First-principles data

Crystal, Symmetry, Case, lab value, Theory, Remark, Result
Sc4NiIr3, I4/mmm, -, -, PBEsol, without LO-TO splitting, ω_max(Γ) 334 cm^-1
rhombohedral graphite (carbon), R-3m, -, volume = 8.74 Å³/atom (diffraction), r²SCAN+rVV10, -, mean atomic volume 8.7 Å3/atom
PbSnTl2S3, Cm, -, -, LC-ωPBE+SOC, doubtful: it relaxed to a cell whose proportions differ from the given one's by over 8%, mean atomic volume 28.3 Å3/atom
gallium monoxide, Imm2, -0.5% strain applied along the [010] axis, -, HSE06, -, calculated electronic band gap 2.83 eV
CdInSbTe, R3m, -, -, r2SCAN, -, E_f -0.39 eV per atom
Al3Sr2Ge, Pmm2, -, -, PET-OMat-S (machine-learned potential), -, mean atomic volume 27.1 Å3/atom
Al4PBiSb2, R3m, -, -, PET-MAD-S 1.6 (machine-learned potential), without LO-TO splitting, ω_max(Γ) 417 cm^-1
wurtzite zinc oxide, P63mc, +2% strain applied along the [11-20] axis, unstrained ZnO (P63mc): band gap = 3.44 eV (0 K), WC, -, calculated electronic band gap 0.64 eV
CuW2Ta2, I4/mmm, -, -, optB86b-vdW, -, D(E) averaged from about 0.2 eV below to about 0.2 eV above EF 0.629 states/eV per atom
L10 iron platinum, P4/mmm, -, volume = 13.70 Å³/atom (diffraction), EAM (force field), -, mean atomic volume 12.8 Å3/atom
Ga3Ir3TiHf2Mg3, Imm2, +2.4% (001) biaxial strain, -, HISS, -, calculated smallest valence-to-conduction band gap at the same k-point 1.755 eV
1T-silicon ditelluride, -, -, "SiTe2 (CdI2 type, P-3m1): density = 4.39 g/cm³ (pycnometry)", r²SCAN+D3(BJ), -, unit-cell edge length a 3.779 angstrom; lattice parameter c 6.736 angstrom; density 5.647 g/cm^3; mean nearest-neighbour distance 2.709 angstrom; minimum first-shell coordination distance d_min of Si 2.709 angstrom; distance from Si to its farthest first-shell neighbor 2.709 angstrom
Be2Mg3Se5, R3m, -, -, MACE-MPA-0 (machine-learned potential), -, E_f -0.99 eV per atom
CuZn2GaTe4, I-42m, -, -, HSE06, -, calculated smallest valence-to-conduction band gap at the same k-point 1.682 eV
ScClIBr, C2, -, -, rVV10, -, directional harmonic mean hole mass ⟨1/mh*⟩⁻¹ 1.000 m0; G_Hill 6.65 GPa; polycrystalline Young's modulus (Hill) 17.29 GPa; frequency of the highest optical mode at Γ in the computed cell 300.4 cm^-1; enthalpy of mixing ΔH_mix from the C2/m end members ScClI2 and ScClBr2 3.863 meV per atom; ν (Hill average) 0.301
CoIr3, Pm-3m, at the lattice parameters of Ir3Rh, -, HSE06, -, calculated electronic band gap 0.00 eV
As3P, P-1, -, -, PBE0, -, calculated smallest valence-to-conduction band gap at the same k-point 0.918 eV
V2TaZrGe2, P4mm, -, -, HSE06, -, calculated electronic band gap 0.00 eV
Rh3As2, P-3m1, -, -, r2SCAN, without LO-TO splitting, ω_max(Γ) 245 cm^-1
Ga2MoVTa2, P-4m2, at the lattice parameters of Hf2VMoGa2, -, r2SCAN, -, D(E) averaged from about 0.2 eV below to about 0.2 eV above EF 0.379 states/eV per atom
lithium niobite, R3m, -, -, PBEsol, -, static relative permittivity 14.9
Al2Os2NdB, P4/mmm, -, -, r2SCAN, -, mean atomic volume 16.6 Å3/atom
Al4GaInP6, P3m1, -, -, HSE06, -, calculated smallest valence-to-conduction band gap at the same k-point 2.105 eV
LuTi2Ga4, I4/mmm, -, -, rMS-RPBEl, -, D(E) averaged from about 0.2 eV below to about 0.2 eV above EF 0.763 states/eV per atom
Al3B2NAs4, R3m, -, -, HISS, -, mean atomic volume 16.2 Å3/atom
ThK2Sb2, P-3m1, -, -, HSE06, -, E_f -0.69 eV per atom
CoSbS, P213, -, "CoSbS (Pbca): band gap = 0.62 eV (single crystal, 10 K, absorption edge in optical conductivity)", DD-r²SCANH, -, calculated electronic band gap 1.10 eV
MgYFe4, F-43m, -, -, r2SCAN, -, mean atomic volume 15.7 Å3/atom
La2PtZnSi2, P-6m2, -, -, PET-OMAD-S (machine-learned potential), -, elastic constant C44 39.84 GPa; ν (Hill average) 0.289; polycrystalline longitudinal elastic wave velocity vl 4.255 km/s; polycrystalline transverse sound velocity 2.317 km/s; θD from elastic constants 275.7 K
TiCa4N4, P-1, -, -, PET-OMat-S (machine-learned potential), without LO-TO splitting, ω_max(Γ) 682 cm^-1
HfSc2MgO6, R3, -, -, vdW-DF2, -, E_f -3.75 eV per atom
γ′-trinickel aluminide, -, +1.2% (110) biaxial strain, -, PBEsol, without LO-TO splitting, ω_max(Γ) 341 cm^-1